Crystal & Space group & System & Functional & Remark & Result & measured \\
\hline
orthorhombic Ag$_2$AsSe$_3$(010) surface & Imm2 & 6.0 Å thick film & r²SCAN & doubtful & E$_{vac}$ − E$_F$ 5.40 eV & - \\
rhombohedral V$_3$Mo$_2$ & R-3m & - & PET-MAD-S 1.6 (machine-learned potential) & - & enthalpy of formation -0.15 eV per atom & - \\
orthorhombic Ba$_4$Ru$_3$O$_{10}$ & Cmce & Bi atom occupying a Ru lattice site (site 1 of 2), 1 of 6 replaced & r²SCAN & - & substitution energy 1.78 eV & - \\
cubic Ni$_4$AuS$_8$ & F-43m & neutral Au-on-Ni antisite defect, 26-atom simulation cell & MS1 & - & density of states N(E) averaged over approximately E$_F$ ± 0.4 eV 0.510 states/eV per atom & - \\
tetragonal Ca$_2$PdNi$_3$As$_4$ & P-4m2 & - & mBEEF & - & density of states N(E) averaged over approximately E$_F$ ± 0.4 eV 0.536 states/eV per atom & - \\
Ca2Pt3InGa4 & P-4m2 & neutral Ca-on-Ga antisite (site 2 of 3), 30-atom cell, from the pure elements & PBEsol & - & E$_f$ 0.80 eV & - \\
Hg2ZnO3 & Cmc21 & - & PBEsol & - & enthalpy of formation -0.64 eV per atom & - \\
monoclinic PdAgO$_2$(001) surface & P2/m & 14.0 Å thick film & r²SCAN & - & surface energy σ 1.04 J/m^2 & - \\
wurtzite-derived Zn$_2$PN$_3$ & - & As atom occupying a N lattice site (next to 1 P), 1 of 18 replaced & vdW-DF-C09 & - & theoretical widest band gap in the vicinity of the Fermi level 1.909 eV; theoretical energy of the lowest unoccupied state relative to the highest occupied state 1.909 eV & undoped Zn2PN3 (Cmc21): band gap = 3.8 eV (powder, 295 K, diffuse reflectance) \\
tetragonal TiVCrMn(110) surface & P4mm & 6.1 Å thick film & vdW-DF2 & doubtful: the cells may be in different spin or electronic states, so their differences needn't come from the stated change & E$_{vac}$ − E$_F$ 4.29 eV & - \\
Co3Ag2Al & C2/m & (100) surface, 8.1 Å film & PBEsol & - & density of states N(E) averaged over approximately E$_F$ ± 0.2 eV 1.026 states/eV per atom; spin polarization P close to the Fermi level -66.14 %; largest on-site spin moment 1.679 Bohr magnetons & - \\
monoclinic ordered Sc$_3$As$_2$Te$_{0.5}$S$_{0.5}$ & C2/m & - & r2SCAN+SOC & - & enthalpy of formation -1.68 eV per atom & - \\
Na2Li2ZrS3O & Cm & - & MACE-MPA-0+D3(BJ) (machine-learned potential) & - & bulk elastic modulus 45 GPa & - \\
tetragonal ordered TiVGe$_{0.5}$Si$_{0.5}$ & P4mm & Nb atom occupying a vanadium lattice site, 1 of 8 replaced & r²SCAN & - & substitution energy 0.36 eV & - \\
orthorhombic copper indium telluride(100) surface & Pmn2$_1$ & 6.6 Å thick film & PET-OMat-S+D3(BJ) (machine-learned potential) & - & surface energy σ 0.48 J/m^2 & - \\
VFe5Pd2 & I4/mmm & - & PBEsol+DMFT & - & theoretical band-gap energy 0.00 eV & - \\
tetragonal Ag$_4$CuZn$_5$ & P4/mmm & - & PET-MAD-S 1.6 (machine-learned potential) & - & lowest zone-center optical phonon frequency (negative if imaginary) 50.89 cm^-1 & - \\
tetragonal Si$_{11}$C & P-4m2 & P atom occupying a Si lattice site (site 4 of 6), 1 of 44 replaced & r²SCAN & - & density of states N(E) averaged over approximately E$_F$ ± 0.4 eV 0.123 states/eV per atom & - \\
tetragonal VTe$_4$ & P4/nbm & 2D form, 1L & HSE06+D3(BJ) & - & E$_{vac}$ − E$_F$ 5.17 eV & - \\
orthorhombic In$_7$N$_2$PAs$_4$ & Imm2 & neutral vacant N site (site 1 of 2), 28-atom simulation cell & r²SCAN & - & mean radial shift ⟨Δr⟩ of the defect's first neighbours (negative if inward) 0.168 Å; greatest distance moved by any host atom 0.963 Å & - \\
monoclinic Cu$_2$CdSiS$_3$Se(010) surface & Cm & 11.6 Å thick film & PBEsol & - & electron affinity (EA) 4.25 eV & - \\
rhombohedral silver aluminum selenide(11-20) surface & R-3m & 3.7 Å thick film & SCAN & - & ionisation energy 6.16 eV & - \\
trigonal Ba$_3$HfSn$_2$O$_9$ & P-3m1 & In atom occupying a Sn lattice site, 1 of 6 replaced & PBEsol & - & theoretical widest band gap in the vicinity of the Fermi level 2.823 eV; theoretical energy of the lowest unoccupied state relative to the highest occupied state 0.000 eV & - \\
rhombohedral Sc$_3$C & R-3m & - & PBEsol & - & lowest zone-center optical phonon frequency (negative if imaginary) 43.27 cm^-1 & - \\